Computed values

Formula, Method, Volume [Å^3/atom], expt.
rutile titanium dioxide, SevenNet-l3i5+D3(BJ) (machine-learned potential), 10.5, volume = 10.41 Å³/atom (diffraction)